First-principles data

Compound	Symmetry	Functional	Remark	Calculated band gap [eV]	measured
LaIn<sub>7</sub>	No. 123	r2SCAN meta-GGA	-	0.00	-
K4Co3F12	P4/mmm	r2SCAN+U	-	1.43	-
W<sub>3</sub>Se<sub>4</sub>Br<sub>4</sub>	No. 156	HSE06 hybrid DFT	-	1.54	-
Hg<sub>3</sub>Te<sub>2</sub>Cl<sub>2</sub>	No. 199	HSE06 hybrid DFT	-	2.78	band gap 2.6 eV
Na<sub>3</sub>PrO<sub>3</sub>	No. 194	r2SCAN meta-GGA	4f levels left out	1.56	-
Rb2HgZnF6	Fm-3m	HSE06 hybrid DFT	-	3.75	-
Sr2CaGeH2	Cmcm	r2SCANh	-	1.10	-
MgNb2B6	P6/mmm	r2SCAN meta-GGA	-	0.00	-
Li<sub>2</sub>Mg(CO<sub>3</sub>)<sub>2</sub>	No. 12	HSE06 hybrid DFT	-	6.63	-
W<sub>2</sub>MoTe<sub>6</sub>	No. 8	HSE06 hybrid DFT	-	1.35	-
Rb<sub>2</sub>HfF<sub>6</sub>	No. 164	DD-r2SCANH with spin-orbit coupling	-	13.14	-
NbSi<sub>2</sub>CN<sub>3</sub>	No. 156	r2SCAN+rVV10	-	0.00	-
ThNiIn	No. 189	r2SCAN meta-GGA	-	0.00	-
Sr<sub>2</sub>MgH<sub>6</sub>	No. 164	r2SCANh	-	3.90	-
LiDySb<sub>2</sub>	No. 129	r2SCAN meta-GGA	4f levels left out	0.00	-
Hg<sub>3</sub>AsSe<sub>4</sub>Cl	No. 186	rev-vdW-DF2	-	0.95	-
IrSeI	No. 198	HSE06 hybrid DFT	-	0.00	-
PbCuScS<sub>3</sub>	No. 63	r2SCAN meta-GGA	-	1.36	-
Bi<sub>2</sub>FeAlO<sub>6</sub>	No. 12	r2SCAN+U	-	1.89	-
TiPdAl	No. 63	GGA-PBE	-	0.00	-
CsFHfO₂	Pmma, No. 51	HSE06 hybrid DFT	-	5.23	-
UNbO<sub>4</sub>(OH)<sub>2</sub>	No. 4	r2SCAN+rVV10	-	1.47	-
CuAl<sub>2</sub>Cl<sub>7</sub>	No. 5	HSE06 hybrid DFT	-	4.74	-
FeCoRhGa	No. 216	r2SCAN meta-GGA	-	0.00	-
CuAlTe<sub>2</sub>	No. 122	DD-r2SCANH with spin-orbit coupling	-	2.21	band gap 2.06 eV (chalcopyrite, 300 K)
Rb2K4O3	Cmcm	r2SCAN meta-GGA	-	2.08	-
InNbMo2S6	P-62m	r2SCAN+rVV10	-	0.49	-
brookite TiO<sub>2</sub>	No. 61	r2SCANh	-	3.61	band gap 3.2 eV (brookite, approximate)
TiVF<sub>6</sub>	No. 148	r2SCANh	-	1.22	-
SrSiO3	Pm-3m	DD-r2SCANH with spin-orbit coupling	-	6.39	-
Cu<sub>2</sub>ZnI<sub>4</sub>	No. 111	r2SCAN+rVV10	-	1.83	Cu2ZnI4 (I-42m): band gap 3.1 eV (film, optical absorption)
KInW<sub>2</sub>O<sub>8</sub>	No. 148	HSE06 hybrid DFT	-	6.04	-